Calculated properties

| Crystal | Space group | System | Method | Remark | Result | experimental value |
|---|---|---|---|---|---|---|
| orthorhombic ordered Ge0.5Si0.5O2 | Imm2, no. 44 | pressurized to 2.5 GPa | rigid-ion Morse (force field) | - | V/N 18.6 Å³/atom | - |
| trigonal Ag2InSn | P3m1, no. 156 | +1.6% (0001) biaxial strain | GGA-PBEsol | - | mean in-plane stress σ∥ (positive = tensile) 1.409 GPa | - |
| orthorhombic LiAuO | Fddd, no. 70 | pressurized to 10 GPa | PET-MAD-S 1.6 (machine-learned potential) | - | V/N 11.6 Å³/atom | - |
| NbSe2 | - | sheet, under an in-plane biaxial strain of +0.5% | DFT-LDA | - | workfunction 5.84 eV | - |
| MgSO | R3m | +1.6% biaxial strain in the (0001) plane | vdW-DF | - | V/N 16.2 Å³/atom | - |
| tetragonal Na4AuTl3 | P-4m2, no. 115 | - | PET-OMAD-S (machine-learned potential) | - | V/N 23.8 Å³/atom | - |
| trigonal ordered Mg0.5Zn0.5Se | P3m1, no. 156 | - | SevenNet-0 (machine-learned potential) | - | arithmetic mean of the Voigt and Reuss shear moduli 19.06 GPa; E_Hill 50.71 GPa; elastic constant C11 75.29 GPa; elastic constant C12 39.15 GPa; elastic constant C13 32.82 GPa; elastic constant C33 88.60 GPa | - |
| monoclinic ordered W0.8Mo0.2 | C2/m, no. 12 | - | EAM (force field) | - | V/N 15.9 Å³/atom | - |
| trigonal PdCuIn | P3m1, no. 156 | - | MACE-MPA-0 (machine-learned potential) | - | V/N 16.2 Å³/atom | - |
| trigonal Ag2Al3 | P-3m1, no. 164 | -1.5% [0001] uniaxial strain | DFT-LDA | - | electronic density of states near the Fermi level (within about 0.2 eV) 0.330 states/eV per atom | - |
| tetragonal CuMnSb | I-4m2, no. 119 | - | GGA-PBE | - | V/N 18.8 Å³/atom | - |
| V3Se4 | C2/m | +1% biaxial strain in the (001) plane | GGA-PBEsol | - | net magnetization 0.28 μB per atom | - |
| ZrN | P63/mmc | +0.75% uniaxial strain along [11-20] | DFT-LDA | - | V/N 11.7 Å³/atom | unstrained ZrN (Fm-3m): volume = 11.99 Å³/atom (diffraction) |
| tetragonal InAuO | P4222, no. 93 | - | WC | - | electronic density of states near the Fermi level (within about 0.4 eV) 0.240 states/eV per atom | - |
| tetragonal In2ZnF4 | I4/mmm, no. 139 | - | PET-OMat-S (machine-learned potential) | without LO-TO splitting | highest optical phonon frequency at Γ 369 cm-1 | - |
| monoclinic ordered Hf0.25Zr0.25Ti0.5O2 | Pm, no. 6 | shear strain of +1.5% between the [001] and [010] directions | AM05 | - | calculated band gap Eg 3.28 eV | - |
| NaCl-type TiS | - | - | r²SCAN+rVV10 | - | calculated band gap Eg 0.00 eV | - |
| trigonal Hf4Al2CN | P-3m1, no. 164 | -1.6% (0001) biaxial strain | GGA-PBE | - | unit-cell parameter a 3.190 Å; unit-cell parameter c 14.49 Å; D_calc 10.33 g/cm3; mean nearest-neighbor separation 2.423 Å; minimum distance from Al to its nearest neighbors 2.959 Å; first-shell Al bond distance (max.) 3.190 Å | - |
| Ga4PAs3 | I-42m | -4.5% biaxial strain in the (001) plane | GGA-PBE | - | V/N 21.7 Å³/atom | - |
| hexagonal GaS | P63mc, no. 186 | shear strain of +3.38% between the [1-100] and [11-20] directions | DFT-LDA | - | calculated direct gap Eg,dir 1.299 eV | unstrained GaS (P63/mmc): smallest direct gap = 2.8 eV (298 K, approximate one-photon absorption edge) |
| cubic ordered SnZr0.5Ti0.5O3 | Fm-3m, no. 225 | - | DFT-LDA | - | me* 0.23 m_e | - |
| orthorhombic Co2NiCu2 | Imm2, no. 44 | +1% (010) biaxial strain | GGA-PBEsol | - | first-shell Cu bond distance (max.) 2.502 Å; ε⊥ (normal to the (010) plane) -1.292 % | - |
| monoclinic ordered HfSn0.5Ge0.5O4 | P2/m, no. 10 | - | GGA-PBEsol | - | unit-cell parameter a 4.710 Å; unit cell dimension b 3.129 Å; unit-cell parameter c 9.457 Å; D_calc 8.059 g/cm3; mean nearest-neighbor separation 1.993 Å; β (conventional cell) 90.95 ° | - |
| MgPbZr2S6 | Pmm2 | +0.5% biaxial strain in the (100) plane | GGA-PBEsol | - | unit-cell parameter a 4.307 Å; unit cell dimension b 10.01 Å; unit-cell parameter c 6.322 Å; D_calc 3.693 g/cm3; mean nearest-neighbor separation 2.440 Å; minimum distance from Zr to its nearest neighbors 2.320 Å | - |